First-principles data

Within r2SCAN+rVV10, Ge2HfSnO6 [P4/mmm] is found to have a volume of 13 Å³/atom. Within DFT-r2SCAN, rhombohedral Ba2BiTaO6 is found to have a volume of 16 Å³/atom. CuRuCoNi [F-43m] was studied in PET-OMat-S (machine-learned potential), where its volume equals 12 Å³/atom. Ge3S2Se [P-3m1] was studied in MACE-MPA-0 (machine-learned potential), where its volume equals 21 Å³/atom. In2GaAlAs4 [R3m, #160] was studied in DFT-PBEsol, where its volume equals 25 Å³/atom. Within DFT-PBEsol, ZnHfF6 [Fm-3m] is found to have a volume of 16 Å³/atom. delafossite CuGaO2 [R-3m] was studied in PET-OMAD-S (machine-learned potential), where its volume equals 11 Å³/atom. As measured, it has a volume of 11.32 Å³/atom (diffraction). Ge5Sn [I-4m2] was studied in DFT-PBE, where its volume equals 26 Å³/atom. Within SevenNet-0 (machine-learned potential), Fe2PtCo [Cmmm] is found to have a volume of 13 Å³/atom. Within rev-vdW-DF2, AlBN2 [Pmmn, #59] is found to have a volume of 9 Å³/atom. Pt3Cd4 [C2/m] (-1% biaxial strain in the (001) plane) was studied in PET-OMat-S (machine-learned potential), where its volume equals 21 Å³/atom. SnSiO4 [Pmn2_1, #31] ((001) plane strained biaxially by -1%) was studied in PET-OMat-S (machine-learned potential), where its volume equals 10 Å³/atom.